Simulation summary

[GFN1-xTB (tight binding)] 4H-copper: volume = 14.0 A^3/atom; vs observed: Cu (Fm-3m): volume = 11.81 Å³/atom (diffraction)
[PET-OMat-S (machine-learned potential)] ordered InP0.5Sb0.5 (P3m1), P3m1 ordered phase, 12% dissimilar pairs: volume = 31.3 A^3/atom
[PBEsol] In3GaAl3P7 (Cm), keeping the In3GaAl3As7 lattice: direction-averaged hole mass mh (harmonic mean) = 0.201 m₀
[rev-vdW-DF2] Ge2SiC (P3m1), at 1.5 GPa: DOS within ~0.2 eV of EF = 0.424 states/eV per atom, mean Fermi velocity ⟨vF⟩ = 6.192 10⁵ m/s
[PBEsol] dinickel germanide (P63/mmc), at 3 GPa: theoretical E_gap = 0.00 eV
[PBE] InAl (Pm-3m) (remark: without LO-TO splitting): top zone-centre optical mode = 150 cm⁻¹
[MACE-MPA-0+D3(BJ) (machine-learned potential)] La2YAlO6 (P3m1): volume = 13.7 A^3/atom
[SevenNet-l3i5 (machine-learned potential)] Hf3NbO8 (Amm2): bulk modulus = 167 GPa
[PW91] Co2CuIn (P3m1): net magnetization = 0.82 μ_B/atom
[PBEsol] indium monosulfide, sheet, keeping the InSe lattice: electron affinity χ = 4.94 eV
[PBEsol] Hf2ZrSnSe8 (I-42m): theoretical direct gap Eg,dir = 0.633 eV
[HSE06] Pb3ZrTi2O9 (P4mm): theoretical direct gap Eg,dir = 3.944 eV
[r2SCAN] silica (I4/mmm), +1.5% (001) biaxial strain: electron band mass = 0.61 m₀; vs observed: SiO2 (amorphous): electron mass = 0.5 m_e (film, tunnelling effective mass, thermally grown thin oxide, Fowler-Nordheim tunnelling)
[SevenNet-0 (machine-learned potential)] gallium arsenide (P63/mmc): bulk modulus = 64 GPa; vs observed: GaAs (phase not stated): bulk modulus = 76.7 GPa (78 K, adiabatic)
[PBEsol] L12-ordered CoNi3: elastic Debye temperature θD = 522.2 K
[PET-MAD-S 1.6 (machine-learned potential)] sodium indium tungstate (I-4): bulk modulus = 98 GPa